At the GGA-PBEsol level, Sb substituting for Ta (Sb_{Ta}) in hexagonal Ta2N (P-31m) (1 in 18) shows a density of states within about 0.4 eV of the Fermi level of 0.394 states/eV per atom.
At the r2SCAN-L level, hexagonal Hf3Cu4SiGe (P-6) shows a density of states within about 0.4 eV of the Fermi level of 0.335 states/eV per atom and an energy of mixing from Hf3Cu4Si2 and Hf3Cu4Ge2 in the P-62m structure of -1.238 meV/atom.
According to HSE, trigonal intermetallic AgZnIn (P3m1) (remark: doubtful) has a density of states within about 0.4 eV of the Fermi level of 0.289 states/eV per atom.
According to HSE, orthorhombic Sc3CAs (Cmcm) has a density of states within about 0.4 eV of the Fermi level of 0.470 states/eV per atom.
According to LDA, a neutral Pt vacancy (V_{Pt}) (site 2 of 3) in orthorhombic Mg2Pt5Sb (magnesium platinum antimonide) (Pbam) (32-atom cell) has a density of states within about 0.4 eV of the Fermi level of 0.363 states/eV per atom.
At the HSE level, Sn substituting for In (Sn_{In}) (12-fold site) in tetragonal intermetallic YbCoIn5 (P4/mmm) (1 in 20) (remark: doubtful) shows a density of states within about 0.4 eV of the Fermi level of 0.334 states/eV per atom.
At the r²SCAN level, a neutral Sc-on-Fe antisite in ScMnFe4 (F-43m) (24-atom cell) shows a density of states within about 0.4 eV of the Fermi level of 0.957 states/eV per atom, a spin polarisation near the Fermi level of -58.91 %, a net spin moment of the cell of 47.38 μB and a largest spin moment on one atom of 3.816 μB.
According to r2SCAN+SOC, a neutral Sr vacancy (V_{Sr}) in tetragonal intermetallic SrCa6Mg2 (P4/mmm) (36-atom cell) has a density of states within about 0.4 eV of the Fermi level of 1.034 states/eV per atom.
At the HSE level, orthorhombic intermetallic MoRh2Co (Pmm2) shows a density of states within about 0.4 eV of the Fermi level of 0.571 states/eV per atom, a spin polarisation near the Fermi level of 3.26 % and a largest spin moment on one atom of 2.218 μB.
At the HSE level, Pb substituting for Tl (Pb_{Tl}) in tetragonal Tl2CuNiF6 (thallium copper nickel fluoride) (P4/mmm) (1 in 6) (remark: not the ground state) shows a density of states within about 0.4 eV of the Fermi level of 0.051 states/eV per atom, a spin polarisation near the Fermi level of -100 %, a net spin moment of the cell of 8 μB and a largest spin moment on one atom of 1.806 μB.
At the r2SCAN+rVV10 level, a neutral Pd vacancy (V_{Pd}) (site 5 of 5) in tetragonal intermetallic Mg3Pd12Al (P4/mmm) (32-atom cell) shows a density of states within about 0.4 eV of the Fermi level of 0.728 states/eV per atom.
At the GGA-PBEsol level, cubic intermetallic ZrCu2Ga (Fm-3m) shows a density of states within about 0.4 eV of the Fermi level of 0.299 states/eV per atom.
According to SOGGA, Heusler TiCo2Al has a density of states within about 0.4 eV of the Fermi level of 0.580 states/eV per atom, a spin polarisation near the Fermi level of 36.82 % and a largest spin moment on one atom of 0.557 μB. Measurements on it find an ordered moment of 0.35 μB (for Co).
At the HSE level, Li substituting for Cu (Li_{Cu}) (next to 4 Al and 4 Cu) in D03 Cu3Al (8.33% Li) (remark: doubtful) shows a density of states within about 0.4 eV of the Fermi level of 0.249 states/eV per atom.
According to GGA-PBEsol, tetragonal Y2Ni4CuP3 (yttrium nickel copper phosphide) (P-4m2) has a density of states within about 0.4 eV of the Fermi level of 0.536 states/eV per atom.
At the r²SCAN level, β-Pt2Si shows a density of states within about 0.4 eV of the Fermi level of 0.199 states/eV per atom.
According to GGA-PBEsol, a neutral Pt vacancy in PtAu3Ag4 (P-1) (32-atom cell) has a density of states within about 0.4 eV of the Fermi level of 0.331 states/eV per atom.
At the vdW-DF-cx level, As substituting for Si (site 4 of 11) in Si11C (P3m1) (9.09% As) shows a density of states within about 0.4 eV of the Fermi level of 0.273 states/eV per atom.
According to SOGGA, orthorhombic Y6Ir3CoNi2Zn3 (Imm2) has a density of states within about 0.4 eV of the Fermi level of 0.669 states/eV per atom.
At the HISS level, Au substituting for Cu in Pt7Cu2 (P-31m) (1 in 6) shows a density of states within about 0.4 eV of the Fermi level of 0.630 states/eV per atom.
According to optB86b-vdW, a neutral O interstitial in Ca4La2As3O2 (I4/mmm) (44-atom cell) (remark: doubtful) has a density of states within about 0.4 eV of the Fermi level of 0.161 states/eV per atom.
According to SOGGA, Fe substituting for Ni (Fe_{Ni}) in monoclinic V2NiSi2 (vanadium nickel silicide) (C2/m) (1 in 6) has a density of states within about 0.4 eV of the Fermi level of 0.714 states/eV per atom.
At the WC level, rhombohedral Zr2Rh3Si (zirconium rhodium silicide) (R-3m) shows a density of states within about 0.4 eV of the Fermi level of 0.730 states/eV per atom.
According to HISS, hexagonal TaW2MoP4 (tantalum tungsten molybdenum phosphide) (P-6m2) has a density of states within about 0.4 eV of the Fermi level of 0.300 states/eV per atom.